Calculated properties

Crystal	Symmetry	System	Method	Remark	Result	measured
La2ThAl4	Immm	-	r²SCAN	-	maximum atomic magnetic moment μ_max 0.17 μB; magnetic polarization J 0.06 T; magnitude of the spin polarisation of the Fermi-level density of states 48 %; E(lowest non-FM order) − E(FM) 11 meV per magnetic atom	-
H|Ge1Si1|Br at −2% strain with 5×10¹² electrons per cm²	-	-	r²SCAN	-	Stark shift of the band gap 36 meV	-
SrPdPb (101) surface	Pnma	-	r²SCAN	-	electron work function 2.61 eV	-
Ag2HgO2	P43212	-	HSE	-	calculated VBM–CBM gap 1.39 eV	-
TlVO3	Pbcm	-	GGA-PBEsol	-	crystallographic density D_x 6.18 g/cm^3	density = 6.09 g/cm³ (290 K)
CsCaAl6Si2	P4/mmm	(001) surface	GGA-PBE	-	electron work function 1.44 eV	-
CsNi2Sb2	I4/mmm	-	r²SCAN	-	magnetization M 0.00 μB per atom	-
Cu2SO4	Fddd	-	r²SCAN	-	crystallographic density D_x 4.21 g/cm^3; energy above the lowest-energy combination of other phases 73 meV/atom; E_coh 4.13 eV atom⁻¹	density = 3.605 g/cm³
beta-BaZn2As2	-	-	r2SCAN+rVV10	-	volume 22.6 Å3/atom	BaZn2As2 (Pnma): volume = 23.19 Å³/atom (diffraction)
LiScO2	R-3m	-	r²SCAN	-	volume 10.1 Å3/atom	-
PrFe2Si2 (001) surface	I4/mmm	-	RPBE	-	DFT-RPBE adsorption energy E_ads of N 0.25 eV	-
ThCu2Ge2	I4/mmm	-	r²SCAN	-	magnetization M 0.00 μB per atom	-
YPaO4 (112) surface	I41/amd	-	r2SCAN+rVV10	-	ionization potential (IP) 6.65 eV	-
LiCuO2	C2/m	-	r2SCAN+rVV10	-	volume 9.1 Å3/atom	-
NaBiNi2O6	P312	-	r²SCAN	-	calculated VBM–CBM gap 0.91 eV	-
NbGa2	I41/amd	-	r²SCAN	-	crystallographic density D_x 7.99 g/cm^3; energy above the lowest-energy combination of other phases 39 meV/atom; E_coh 4.38 eV atom⁻¹; density of states at the Fermi level 0.34 per eV per atom	-
LaBO3	Pnma	-	r²SCAN	-	stabilisation energy of the self-trapped hole relative to the delocalised hole 0.73 eV; depth of the hole polaron level 2.08 eV	-
La4NiN	Cmcm	(010) surface, no spin	r²SCAN	-	surface energy σ 0.34 J m⁻²	-
LiAgF6	R-3	-	DD-RSH-CAM with spin-orbit coupling	-	calculated DD-RSH-CAM E_g(min. direct) − E_g(fundamental) 0.03 eV	-
B incorporated in Si(001) at ε = −1% under I exposure with Δμ(I) = −0.25 eV	-	-	our DFT code (LDA)	-	critical Δμ for surface clearing -1.17 eV; mean surface stress τ -0.0560 N/m; distance to the nearest phase boundary 0.89 eV; energy of segregation 0.187 eV	-
surface with HO–Si(CH2)(O)–O–Si–PH2 dimers under +0.5% strain	-	-	GGA-PBE	-	destabilization energy from strain and crowding 1.41 eV per dimer; ionization potential 4.77 eV	-
TmIn2	Cmmm	-	r²SCAN	-	crystallographic density D_x 9.04 g/cm^3; energy above the lowest-energy combination of other phases -5 meV/atom; density of states at the Fermi level 0.45 per eV per atom	-
Hf2PdBi2	I4/mmm	-	r²SCAN	-	E_form -0.32 eV atom⁻¹	-
Pt3PbB	Pm-3m	-	the learned potential PET-MAD, at its own relaxed structure and not DFT's	-	MLIP-relaxed volume 16.32 Å3/atom; formation energy ΔE_f with structures relaxed and evaluated by a machine-learned interatomic potential -0.067 eV atom⁻¹; MLIP energy above competing phases (MLIP-relaxed structures) 215 meV/atom	-
TlBaOBr	C2/m	-	rev-vdW-DF2	-	magnetization M 0.00 μB per atom	-
PtGeS (100) surface	Pca21	-	r2SCAN+rVV10	-	ionization potential (IP) 5.12 eV	-
surface with HO–Si(O)–O–Si–NH2 dimers under +1% strain	-	-	GGA-PBE	-	destabilization energy from strain and crowding 0.21 eV per dimer; ionization potential 4.02 eV	-
LiLaNH	P3m1	-	r²SCAN	-	E_form -0.83 eV atom⁻¹	-
10 µm of 3C-AlN, doped to 1e16 cm⁻³	-	-	VASP (mBJ)	-	V_BD 3300 V; critical electric field 4.38 MV/cm; log10 tunnel current at BV -18.7 A/cm²; electric field at α_n = 10⁴ cm⁻¹ 3.99 MV/cm	-
GaSb: GaSb with 2 Si added, and 1 Ga and 2 Sb removed, in charge state −2, structure ac01a5	-	-	r²SCAN	-	total energy change from the initial state -1.08 eV	-
spinel Ho2MgSe4	-	-	HSE	4f levels left out	calculated minimum direct energy gap 2.14 eV	-
ZrRhBi	F-43m	-	r2SCAN+rVV10	-	crystallographic density D_x 10.29 g/cm^3; energy above the lowest-energy combination of other phases -226 meV/atom; E_coh 5.62 eV atom⁻¹	-